| Compound | Symmetry | System | Theory | Volume per atom [A^3/atom] | experiment |
|---|---|---|---|---|---|
| KCo$_2$Sb$_2$ | I4/mmm, #139 | - | DFT (r2SCAN) | 24.2 | - |
| K11Cd2Sb5 | P-1 | - | r²SCAN+rVV10 | 37.9 | - |
| Ba$_2$AsI$_2$ | C2/m, #12 | - | r²SCAN+rVV10 | 42.5 | - |
| CaAl2Sn2 | P-3m1 | - | DFT (r2SCAN) | 26.3 | - |
| Tb$_5$Pt$_2$Bi | I4/mcm, #140 | - | DFT-PBE | 26.7 | - |
| Ta$_2$WO$_8$ | Pmma, #51 | - | r²SCANh | 12.9 | - |
| YNi$_4$CuSi$_3$ | Cmcm, #63 | - | DFT (r2SCAN) | 13.6 | - |
| NiTcO$_3$ | P$\bar{1}$, #2 | - | r²SCAN+U | 10.3 | - |
| matlockite-type YOCl | - | - | rev-vdW-DF2 | 16.8 | volume = 16.75 Å³/atom (diffraction) |
| Ta$_4$C$_2$N | P$\bar{3}$m1, #164 | ISPIN = 1 | DFT (r2SCAN) | 12.1 | - |
| CsCl-type SmHg | - | - | DFT-PBE | 27.3 | - |
| PdCl$_3$ | R$\bar{3}$c, #167 | - | r²SCAN+rVV10 | 20.9 | - |
| SrZn$_2$OS$_2$ | Pmn2$_1$, #31 | - | DFT-PBE | 20.1 | - |
| LiCaBi | P6$_3$/mmc, #194 | - | DFT (r2SCAN) | 26.1 | - |
| Zr$_{10}$Pb$_3$Bi$_3$ | P$\bar{6}$2m, #189 | - | DFT (r2SCAN) | 23.7 | - |
| Be$_3$P$_4$O$_{13}$ | P1, #1 | - | DFT (r2SCAN) | 12.4 | - |